DFT results

Formula	Space group	Case	Functional	Remark	Result	experiment
InBrF2	C2/m, monoclinic	(0 0 1)-oriented surface	r2SCAN+rVV10	-	ionization potential 8.0 eV	-
TaSi2	I4/mmm, tetragonal	-	r2SCAN	-	bulk modulus 192 GPa	TaSi2 (P6422): bulk modulus = 192.5 GPa (295 K, resonant ultrasound spectroscopy)
LaY7O12	C2/c, monoclinic	-	HSE06	-	calculated band gap 5.6 eV	-
GaAl2P3	Cc, monoclinic	-	r2SCANh	-	volume 20 Å³ per atom	-
beta-V2O5	-	element: O, site: O4	the Bethe-Salpeter equation for an X-ray absorption spectrum (on r2SCAN's bands)	-	cross-section at the first peak of the O K edge by the Bethe-Salpeter equation 4.54 Mb	-
sinoite (Si2ON2)	-	-	HSE06	-	static permittivity 6	static permittivity = 6.1 (ceramic, sintered with lithium oxide additive)
Ti8C4N	R-3m, rhombohedral	-	phonons alone in r2SCAN, at 300 K	-	mean free path of electrons at 300 K in r2SCAN, with any correction for spin-orbit coupling 7.2 nm; phonon-limited resistivity at 300 K in r2SCAN, with any correction for spin-orbit coupling 39.17 μΩ cm	-
Ba4In2N	I41/amd	-	r2SCAN, from the Fermi surface	-	mean plasma frequency 1.59 eV	-
Pr2Nd3Se6	C2/m, monoclinic	-	rev-vdW-DF2	4f moments left out	net moment 0.0 μB per atom	-
SnS2	Fd-3m	(100) surface	r2SCAN+rVV10	-	surface energy 0.5 J/m²	-
K2SiAs2	Ibam, orthorhombic	-	HSE06	-	calculated least direct gap 2.08 eV	-
SiS	Pnma, orthorhombic	(1 0 0)-oriented surface	r2SCAN+rVV10	-	surface energy 0.2 J/m²	-
Cd2Pt3O8	C2/m	-	r2SCAN+U	-	calculated band gap 1.6 eV	-
MgSb2Te4	R-3m	-	AMSET without the carriers' screening of phonons (r2SCAN's bands fitted to HSE06's, with spin-orbit coupling)	-	share of polar phonons in the pure crystal's scattering of electrons at 900 K 93 %; ratio of the best axis's peak power factor with electrons at 900 K by AMSET to the worst axis's at that doping 1.1; peak power factor with electrons at 900 K by AMSET along the best axis 46.2 μW/(cm K²); conductivity with 10¹⁹ electrons per cm³ at 900 K by AMSET 64 S/cm; mobility with 10¹⁹ electrons per cm³ at 900 K by AMSET 36 cm²/(V s)	-
MgHgSe2	Pmn2_1, orthorhombic	-	r2SCAN+rVV10	without LO-TO splitting	top optical phonon 299 cm⁻¹	-
Cu3Mo2O8(OH)2	P-1	-	r2SCAN+U	-	calculated Kane energy of the transition across the least direct gap 0.00 eV; calculated height of the onset of absorption above the band gap 0.37 eV; birefringence at 589 nm 0.125; refractive index at 589 nm 2.23	Cu3Mo2O8(OH)2 (lindgrenite, P21/c): refractive index = 2.002 (at 589 nm)
BiS2	C2/m, monoclinic	-	r2SCAN+D4	-	volume 24 Å³ per atom	-
Y2MgGe2	P4/mbm, tetragonal	-	r2SCAN	-	density 5.15 g/cm³; energy above competing phases -26 meV/atom; cohesive energy 4.42 eV/atom; states at Fermi level 0.25 per eV per atom	-
SrHF3	Pnma, orthorhombic	-	r2SCAN+rVV10	-	energy of formation -3.3 eV per atom	-
MgGaAlS4	Pnma	-	HSE06	-	calculated least direct gap 4.01 eV	-
TiCu5	F-43m, cubic	(1 0 0)-oriented surface	r2SCAN	-	surface energy 1.7 J/m²	-
CsCdAsO4	P2_1/m, monoclinic	-	r2SCAN	-	density 5.02 g/cm³; energy above competing phases 23 meV/atom; cohesive energy 3.90 eV/atom	-
Ruddlesden-Popper Ba2SnO4	-	-	strained cells' levels (r2SCAN, without spin-orbit coupling)	-	electrons' deformation potential 5.7 eV	-
Y2AgAl3	Cm	-	r2SCAN	-	energy of formation -0.5 eV per atom	-